crystal	space group	system	method	remark	result	measured
rhombohedral YB	R-3m	-	DFT-r2SCAN	-	resistivity at 300 K of a square wire 8 nm wide in r2SCAN, with any correction for spin-orbit coupling 47.0 μΩ cm; Drude lifetime of the electrons at 300 K in r2SCAN, with any correction for spin-orbit coupling 6.6 fs; phonon-limited resistivity at 77 K by Ziman's formula in r2SCAN, with any correction for spin-orbit coupling 5.55 μΩ cm; plasma energy in r2SCAN, with any correction for spin-orbit coupling 4.16 eV; rise of the phonon-limited resistivity with temperature at 300 K in r2SCAN, with any correction for spin-orbit coupling 0.399 % per K; ratio of the highest to the lowest resistivity by direction 1.53	-
tetragonal Sn<sub>2</sub>TiO<sub>4</sub>	P4<sub>2</sub>/mbc	-	Boltzmann equation in r2SCAN	-	share of the lattice thermal conductivity that is tunnelling between modes at 300 K by the Boltzmann equation in r2SCAN 17.05 %; ratio of the best direction's lattice thermal conductivity to the worst's at 300 K by the Boltzmann equation in r2SCAN 2.67; lattice thermal conductivity in its worst direction at 300 K by the Boltzmann equation in r2SCAN 2.13 W/(m K); mean width of the phonons, as a share of their frequency, at 300 K by the Boltzmann equation in r2SCAN 5.79 %; mean lattice thermal conductivity at 300 K by the Boltzmann equation in r2SCAN 3.32 W/(m K); mean lattice thermal conductivity in r2SCAN at 300 K in grains of 20 nm 1.98 W/(m K)	-
chalcopyrite SnBeP<sub>2</sub>	-	-	r2SCAN's bands fitted to HSE06's (with spin-orbit coupling)	-	band gap of the bands used, in HSE06 with spin-orbit coupling 1.58 eV	-
tetragonal LiPN<sub>2</sub>	I-42d	-	TASK	-	theoretical excess of the least direct gap over the band gap in TASK 0.90 eV	-
cubic AlGe	F-43m	-	DFT-r2SCAN	-	density 3.43 g/cm³; energy above competing phases 266 meV/atom; cohesive energy 3.47 eV/atom; states at Fermi level 0.64 per eV per atom	-
Na2InBi5	I4/mmm	(301) surface	r2SCAN+rVV10	-	surface energy 0.44 J/m2	-
RbHg2Br5	P21/m	-	r2SCAN+rVV10	without LO-TO splitting	highest zone-center phonon 247 cm-1	-
(110)-oriented orthorhombic SnCu<sub>2</sub>Tl<sub>2</sub>Te<sub>4</sub> surface	Ibam	-	DFT-r2SCAN	perhaps lowered by a distortion	surface energy 0.17 J/m2	-
rhombohedral Hf<sub>3</sub>CaN<sub>4</sub>	R-3m	-	r2SCAN, from the Fermi surface	-	mean plasma frequency 4.94 eV	-
TaS2	P63/mmc	-	DFT-r2SCAN	-	density 6.61 g/cm³; energy above competing phases -20 meV/atom; cohesive energy 5.82 eV/atom; states at Fermi level 0.55 per eV per atom	density 6.86 g/cm³ (hexagonal); TaS2 (phase not stated): cohesive energy 5.87 eV per atom
K2SnO3	Pnma	-	r2SCAN+rVV10	-	volume 17.1 Å³/atom	volume 17.66 Å³/atom (diffraction)
sulvanite-type copper tantalum telluride	-	-	r2SCAN+rVV10	-	density 7.12 g/cm³; energy above competing phases -70 meV/atom; cohesive energy 4.14 eV/atom	-
orthorhombic NbCu<sub>2</sub>KSe<sub>4</sub>	Ama2	-	DFT-HSE06	-	theoretical band gap 2.27 eV	-
rhombohedral InScTe<sub>3</sub>	R3m	-	G₀W₀@r2SCAN	-	theoretical excess of the least direct gap over the band gap by G0W0, before the exciton 0.11 eV	-
TaCo3Ga2	P-3m1	(11-20) surface	DFT-PBEsol	-	work function 4.78 eV	-
cubic MgLa<sub>3</sub>O	Pm-3m	-	r2SCAN+rVV10, quasi-harmonic to first order	-	thermal pressure coefficient at 300 K by r2SCAN 1.85 MPa/K; mean Grüneisen parameter at 300 K by r2SCAN with dispersion forces 1.24; mean linear thermal expansion at 300 K by r2SCAN with dispersion forces 10.54 10⁻⁶/K	-
trigonal MnBaTeO<sub>6</sub>	P-31c	-	DFT-r2SCAN	-	magnetic moment 0.00 μB/atom	-
tetragonal ZnTbSbO	P4/nmm	-	DFT-r2SCAN	-	formation energy -1.89 eV/atom	-
tetragonal AlHg<sub>2</sub>CuTe<sub>4</sub>	I-4	temperature: 600, bands: hse06, carriers: electrons, doping: 19	AMSET without the carriers' screening of phonons (r2SCAN's bands fitted to HSE06's, with spin-orbit coupling)	-	Seebeck coefficient with 10¹⁹ electrons per cm³ at 600 K by AMSET -110 μV/K	-
rock-salt LaO	Fm-3m	-	DFT-PBEsol	-	logarithmic mean energy of the phonons that couple 20.6 meV; London penetration depth without defects 37 nm; coherence length without defects 244 nm; spread of the superconducting gap over the Fermi surface 21 %; product of λ and the phonons' mean square energy 360 meV²	-
(11-28)-oriented hexagonal WCdN<sub>2</sub> surface	P6<sub>3</sub>/mmc	-	DFT-r2SCAN	-	surface energy 1.01 J/m2	-
hexagonal HgTi<sub>2</sub>N	P6<sub>3</sub>/mmc	-	the bands' velocities (r2SCAN, with PBEsol's spin-orbit correction)	-	plasma energy in r2SCAN, with any correction for spin-orbit coupling 4.02 eV	-
V4AlC3 MAX phase	P63/mmc	-	DFT-r2SCAN	-	formation energy -0.61 eV/atom	-
tetragonal PZT 50/50	I4mm	-	DD-r2SCANH with spin-orbit coupling	-	excess of the least direct gap over the band gap by DD-r2SCANH 0.46 eV	-